When LaNdBi2 (R-3m) is calculated with PBE, the computed bandgap is 0.00 eV.
We ran r2SCAN on Ba2NbZrO6 (P4/mmm) and found that its computed bandgap is 0.00 eV.
We ran r2SCAN on GaAlAsBi (I212121) (+2% isotropic strain within the (001) plane) (remark: doubtful: the gap is so narrow that the bands may be crossed or inverted) and found that its computed bandgap is 0.02 eV.
When a sheet of BiSbTe3 is calculated with PBE0@PBE, the computed bandgap is 1.71 eV.
We ran WC on rutile TiO2 (P42/mnm) (+3% isotropic strain within the (110) plane) and found that its computed bandgap is 1.79 eV. In the lab, unstrained TiO2 (rutile, P42/mnm) shows a band gap of 3.02 eV (direct).
We ran HSE06@PBE on Ga5AlAs6 (P3m1) (-0.8% uniaxial strain along [1-100]) and found that its computed bandgap is 0.97 eV.
We ran GW (G0W0@PBE) on 1T-SnSSe (+0.5% isotropic strain within the (0001) plane) and found that its computed bandgap is 1.23 eV. As measured, SnSSe (alloy, P-3m1) has a band gap of 1.59 eV (nanostructure, diffuse reflectance).
When Sn2HfRuO6 (P4/mmm) is calculated with HSE06, the computed bandgap is 0.00 eV.
When ordered Ba0.5Sr0.5HfO3 (P4/mmm) (shear strain of +2.25% between the [001] and [110] directions) is calculated with HSE06@PBE, the computed bandgap is 5.34 eV.
We ran HSE06@PBE on Ge5Si9 (Cm) (+2.4% shear strain between [001] and [010]) and found that its computed bandgap is 0.99 eV.
When RbAu3Se2 (P-3m1) is calculated with HSE06@PBE, the computed bandgap is 2.31 eV.
We ran HSE06@PBE on BaSrZr2O6 (I-42m) and found that its computed bandgap is 5.44 eV.
We ran PBEsol on Mg2ZnO3 (I4/mmm) (+1.5% biaxial strain in the (001) plane, other dimensions held) and found that its computed bandgap is 2.23 eV.
We ran r2SCAN on ordered PbSe0.4Te0.6 (R-3m) and found that its computed bandgap is 0.85 eV.
We ran PBEsol0 on ordered Si0.25Ge0.75 (P3m1) (+0.75% isotropic strain within the (0001) plane) and found that its computed bandgap is 1.50 eV.
We ran r2SCAN on TiGeO4 (P-421m) (-1.5% biaxial strain in the (001) plane) and found that its computed bandgap is 1.96 eV.
When Cd2AsCl (P3m1) (-3.6% biaxial strain in the (0001) plane, other dimensions held) is calculated with rSCAN, the computed bandgap is 0.00 eV.
We ran revPBE+D3(BJ) on a sheet of GaS and found that its computed bandgap is 2.61 eV.
When a sheet of MoSSe is calculated with HSEsol, the computed bandgap is 2.26 eV.
We ran HSE06@PBE on marcasite-type OsSb2 (uniaxial [100] strain of -2%) and found that its computed bandgap is 0.76 eV. Experimentally, unstrained OsSb2 (Pnnm) has an optical gap of 0.21 eV (at 298 K, by diffuse reflectance).
When HfNb3N4 (R-3m) (external pressure of 8 GPa) is calculated with vdW-DF-cx, the computed bandgap is 0.00 eV.
We ran PBE0@PBE on CsCdF2I (Pmmm) (+0.5% biaxial strain in the (001) plane) and found that its computed bandgap is 3.92 eV.
We ran PBEsol on ordered In0.25Ga0.25Al0.5N (I-4) and found that its computed bandgap is 2.04 eV.
We ran r²SCAN+rVV10 on Mg2Zr3O8 (P63mc) and found that its computed bandgap is 4.54 eV.